r2SCAN+rVV10 run on Tl2Pt3Se2S2 [P2/m] finished: bulk elastic modulus = 64 GPa
DFT (r2SCAN) run on monoclinic WNi2Ir2 [#12] finished: bulk elastic modulus = 309 GPa
r2SCAN+rVV10 run on β1-K2ThF6 finished: bulk elastic modulus = 54 GPa
DFT (r2SCAN) run on orthorhombic WRu8Pt [#38] finished: bulk elastic modulus = 335 GPa
DFT (r2SCAN) run on Li2SiO3 [Aem2] finished: bulk elastic modulus = 87 GPa
r2SCAN+rVV10 run on hexagonal LiBeN [#187] finished: bulk elastic modulus = 73 GPa
r2SCAN+rVV10 run on SrMg2N2 [P-3m1] finished: bulk elastic modulus = 104 GPa
DFT (r2SCAN) run on orthorhombic W2NiBeSi2 [#63] finished: bulk elastic modulus = 269 GPa
DFT (r2SCAN) run on tetragonal SrIrPtSnSi [#129] finished: bulk elastic modulus = 127 GPa
DFT (PBE) run on primitive tetragonal LuRh4B4 finished: bulk elastic modulus = 235 GPa
DFT (r2SCAN) run on alpha-cuprous aluminum tetrachloride finished: bulk elastic modulus = 15 GPa
r2SCAN+rVV10 run on orthorhombic TlTaS3 [#62] finished: bulk elastic modulus = 25 GPa
DFT (r2SCAN) run on alpha-chromium oxyhydroxide [#160] finished: bulk elastic modulus = 124 GPa; vs experimental value: CrO(OH) (Pmn21): bulk modulus 191 GPa (300 K, synchrotron X-ray diffraction to 6.2 GPa)
DFT (PBE) run on tetragonal TmNi4Be4 [#139] finished: bulk elastic modulus = 137 GPa
DFT (r2SCAN) run on tetragonal InAlTeO6 [#102] finished: bulk elastic modulus = 204 GPa
DFT (r2SCAN) run on trigonal ZnGeTeO6 [#149] finished: bulk elastic modulus = 154 GPa
DFT (r2SCAN) run on monoclinic LiTaPt2 [#8] finished: bulk elastic modulus = 96 GPa
DFT (PBE) run on rhombohedral Li2Rh2Be15 [#166] finished: bulk elastic modulus = 98 GPa
r2SCAN+rVV10 run on Heusler Ru2TiSi finished: bulk elastic modulus = 273 GPa
DFT (PBE) run on orthorhombic HfFe2Si2 [#57], spin-restricted finished: bulk elastic modulus = 201 GPa
r2SCAN+rVV10 run on BaSi2O5 [P-3] finished: bulk elastic modulus = 42 GPa
DFT (r2SCAN) run on tetragonal AcGa2Si2 [#139] finished: bulk elastic modulus = 74 GPa
DFT (r2SCAN) run on KSrIr4Ge4 [P4/mmm] finished: bulk elastic modulus = 57 GPa
DFT (r2SCAN) run on tetragonal Pd2Au7In3 [#123] finished: bulk elastic modulus = 134 GPa
DFT (PBE) run on hexagonal Mg3Ti2B10 [#191] finished: bulk elastic modulus = 177 GPa
r2SCAN+rVV10 run on rhombohedral RbTi(CO3)2 [#166] finished: bulk elastic modulus = 61 GPa
DFT (r2SCAN) run on epsilon-HfH2 [I4/mmm] finished: bulk elastic modulus = 154 GPa
r2SCAN+rVV10 run on Tl2CdBr4 [P21] finished: bulk elastic modulus = 15 GPa
DFT (r2SCAN) run on rhombohedral Al3O3N [#166] finished: bulk elastic modulus = 234 GPa
DFT (r2SCAN) run on TiNi2Rh [P4/mmm] finished: bulk elastic modulus = 220 GPa
r2SCAN+rVV10 run on orthorhombic AgBiPd2O6 [#65] finished: bulk elastic modulus = 176 GPa
DFT (PBE) run on tetragonal NdPtCuGe2 [#129] finished: bulk elastic modulus = 111 GPa